Cd4S2SeTe (space group P-4m2)
functional: DFT-r2SCAN
volume per atom: 28.5 Å^3/atom

YInO₃ (space group Pnma), -1.6% (010) biaxial strain
functional: DFT-r2SCAN
volume per atom: 12.8 Å^3/atom
measured: unstrained YInO3 (P63cm): volume 13.86 Å³/atom (diffraction)

LaAgIn₅ (space group P4/mmm)
functional: DFT-HSE06
volume per atom: 25.9 Å^3/atom

PtNi₅ (space group P-6m2), +1.5% (0001) biaxial strain
functional: DFT-r2SCAN
volume per atom: 11.9 Å^3/atom

Al₂NP (space group Pmc2₁), -3% (010) biaxial strain
functional: PET-OMat-S (machine-learned potential)
volume per atom: 14.5 Å^3/atom

Ca₂MgTeO₆ (space group C2/m)
functional: DFT-r2SCAN
volume per atom: 11.7 Å^3/atom

HfAgNiCu (space group Pmmm)
functional: r2SCAN+rVV10
volume per atom: 14.8 Å^3/atom

PdSn₂ (space group I4/mcm)
functional: DFT-HSE06
volume per atom: 20.9 Å^3/atom
measured: PdSn2 (I41/acd): volume 21.37 Å³/atom (diffraction)

Ta₃W₂Ti (space group Cmm2)
functional: HISS
volume per atom: 17.1 Å^3/atom

LuYInGa (space group P4mm)
functional: DFT-r2SCAN
volume per atom: 23.6 Å^3/atom

ZrO₂ (space group Pca2₁)
functional: rigid-ion Morse (force field)
volume per atom: 11.4 Å^3/atom
measured: volume 11.28 Å³/atom (diffraction)

YPt₃P (space group P4mm), -3% (001) biaxial strain
functional: optB86b-vdW
volume per atom: 16.8 Å^3/atom

Heusler Rh₂CuSn (space group Fm-3m)
functional: rMS-RPBEl
volume per atom: 14.6 Å^3/atom
measured: volume 14.51 Å³/atom (diffraction)

Cd4S3Te (space group Pm)
functional: revTPSS
volume per atom: 27.9 Å^3/atom

CdZnHg₂STe₃ (space group Amm2)
functional: DFT-HSE06
volume per atom: 31.2 Å^3/atom

delafossite AgInO₂, uniaxial strain ε = +1.2% along [1-100]
functional: DFT (LDA)
volume per atom: 14.4 Å^3/atom
measured: unstrained AgInO2 (R-3m): volume 14.63 Å³/atom (diffraction)

AgScGeO₄ (space group I-4)
functional: DFT-r2SCAN
volume per atom: 16.3 Å^3/atom

PtNi2Si2 (space group P4/mbm)
functional: DFT-PBEsol
volume per atom: 12.0 Å^3/atom

calcite-type GaBO₃
functional: DFT-r2SCAN
volume per atom: 8.6 Å^3/atom
measured: volume 8.53 Å³/atom (100 K, diffraction)

K₂Pt₃Te₄ (space group Fmmm)
functional: r2SCAN+rVV10+SOC
remark: doubtful: it relaxed to a cell whose proportions differ from the given one's by over 8%
volume per atom: 29.2 Å^3/atom

YScAuAg (space group F-43m)
functional: PET-OMat-S (machine-learned potential)
volume per atom: 21.8 Å^3/atom

ZnMoN2 (space group P63/mmc), +1.5% biaxial strain in the (10-10) plane
functional: PET-MAD-S 1.6+D3(BJ) (machine-learned potential)
volume per atom: 9.8 Å^3/atom

Cd₂PbS₂Se (space group P1)
functional: DFT-PBEsol
volume per atom: 23.0 Å^3/atom

Ga₂O₃ (space group Pbcn), uniaxial strain ε = +1% along [001]
functional: MACE-MPA-0 (machine-learned potential)
volume per atom: 9.8 Å^3/atom
measured: unstrained Ga2O3 (C2/m): volume 10.44 Å³/atom (273 K, diffraction)